When BaAg2GeSSe3 (P1) is calculated with HSE06 hybrid DFT, the unit-cell edge length a is 6.496 Å, the b lattice parameter is 6.552 Å, the lattice constant c is 6.557 Å, the ρ_calc is 5.438 g cm⁻³, the mean NN distance is 2.498 Å and the shortest S–neighbor distance in the first coordination shell is 2.221 Å. We ran r2SCAN meta-GGA on Sr₂OBrI (C2/m, monoclinic) and found that its unit-cell edge length a is 15.83 Å, its b lattice parameter is 4.410 Å, its lattice constant c is 9.655 Å, its ρ_calc is 3.972 g cm⁻³, its mean NN distance is 2.662 Å and its β (conventional cell) is 98.92 °. We ran r2SCAN meta-GGA on YSO (Cmce, orthorhombic) and found that its unit-cell edge length a is 12.41 Å, its b lattice parameter is 5.668 Å, its lattice constant c is 5.659 Å, its ρ_calc is 4.569 g cm⁻³ and its mean NN distance is 2.189 Å. We ran r2SCAN meta-GGA on Sn₆AuNi₅ (R-3, rhombohedral) and found that its unit-cell edge length a is 6.965 Å, its lattice constant c is 15.33 Å, its ρ_calc is 9.304 g cm⁻³, its mean NN distance is 2.553 Å, its shortest Au–neighbor distance in the first coordination shell is 2.574 Å and its first-shell Au bond distance (max.) is 2.784 Å. When Sr2ZrAlO6 (Fm-3m) is calculated with r2SCAN meta-GGA, the unit-cell edge length a is 7.931 Å, the ρ_calc is 5.185 g cm⁻³ and the mean NN distance is 2.094 Å. Measurements on PtMo (Pmma) find a = 4.475, b = 2.729, c = 4.914 Å (on the paper's own axes). Measurements on unstrained PtMo (phase not stated) find a density of 15.7 g/cm³ (approximate). When PtMo (Pmma, orthorhombic) (-0.8% biaxial strain in the (010) plane) is calculated with r2SCAN meta-GGA, the unit-cell edge length a is 4.440 Å, the b lattice parameter is 2.742 Å, the lattice constant c is 4.915 Å, the ρ_calc is 16.15 g cm⁻³, the mean NN distance is 2.739 Å and the shortest Pt–neighbor distance in the first coordination shell is 2.742 Å. We ran HSE06 hybrid DFT on Cu2CdSiSSe3 (Cm) (+1.6% uniaxial strain along [100]) and found that its unit-cell edge length a is 8.139 Å, its b lattice parameter is 8.050 Å, its lattice constant c is 6.700 Å, its ρ_calc is 5.070 g cm⁻³, its mean NN distance is 2.303 Å and its shortest Cd–neighbor distance in the first coordination shell is 2.608 Å. When ordered Sn₀.₆Si₀.₃Ge₀.₁ (R3m, rhombohedral) (at 1.5 GPa) is calculated with r2SCAN meta-GGA, the unit-cell edge length a is 4.310 Å, the lattice constant c is 52.85 Å, the ρ_calc is 5.092 g cm⁻³, the mean NN distance is 2.571 Å, the shortest Si–neighbor distance in the first coordination shell is 2.389 Å and the first-shell Si bond distance (max.) is 2.621 Å. When Al₂Sr₃As₃P (C2, monoclinic) (+2.4% uniaxial strain along [100]) is calculated with HSE06 hybrid DFT, the unit-cell edge length a is 13.82 Å, the b lattice parameter is 10.37 Å, the lattice constant c is 6.724 Å, the ρ_calc is 3.948 g cm⁻³, the mean NN distance is 2.650 Å and the shortest As–neighbor distance in the first coordination shell is 2.468 Å. We ran DFT (PBEsol) on Al₄N₂PSb (Pm, monoclinic) and found that its unit-cell edge length a is 5.809 Å, its b lattice parameter is 3.522 Å, its lattice constant c is 6.301 Å, its ρ_calc is 3.720 g cm⁻³, its mean NN distance is 2.064 Å and its β (conventional cell) is 91.25 °. We ran r2SCAN meta-GGA on Al₄CN₂O (I-42m, tetragonal) (at 9 GPa) and found that its unit-cell edge length a is 4.321 Å, its lattice constant c is 8.838 Å, its ρ_calc is 3.300 g cm⁻³, its mean NN distance is 1.879 Å, its shortest O–neighbor distance in the first coordination shell is 1.923 Å and its first-shell O bond distance (max.) is 1.923 Å. We ran r2SCAN meta-GGA on MoWNb₂C₄ (Cm, monoclinic) and found that its unit-cell edge length a is 7.635 Å, its b lattice parameter is 2.982 Å, its lattice constant c is 7.747 Å, its ρ_calc is 9.721 g cm⁻³, its mean NN distance is 2.195 Å and its β (conventional cell) is 95.71 °. When Fe₂BaC₂ (I4/mmm, tetragonal) (+3% biaxial strain in the (001) plane) is calculated with r2SCAN meta-GGA, the unit-cell edge length a is 3.608 Å, the lattice constant c is 11.02 Å, the ρ_calc is 6.321 g cm⁻³, the mean NN distance is 2.200 Å, the shortest Fe–neighbor distance in the first coordination shell is 1.929 Å and the first-shell Fe bond distance (max.) is 1.929 Å. When Zn₆AuPdIr₄ (I4/mmm, tetragonal) (+1% uniaxial strain along [001]) is calculated with r2SCAN meta-GGA, the unit-cell edge length a is 4.292 Å, the lattice constant c is 18.13 Å, the ρ_calc is 14.56 g cm⁻³, the mean NN distance is 2.601 Å, the shortest Au–neighbor distance in the first coordination shell is 2.681 Å and the first-shell Au bond distance (max.) is 3.035 Å. When ZrSe2I2 (C2/m) is calculated with r²SCAN+D3(BJ), the unit-cell edge length a is 7.297 Å, the b lattice parameter is 12.78 Å, the lattice constant c is 7.507 Å, the ρ_calc is 5.103 g cm⁻³, the mean NN distance is 2.658 Å and the β (conventional cell) is 110.7 °. We ran HSE06 hybrid DFT on SrGeNb2O8 (C2/m) and found that its unit-cell edge length a is 8.875 Å, its b lattice parameter is 5.777 Å, its lattice constant c is 7.150 Å, its ρ_calc is 4.295 g cm⁻³, its mean NN distance is 1.889 Å and its β (conventional cell) is 90.09 °.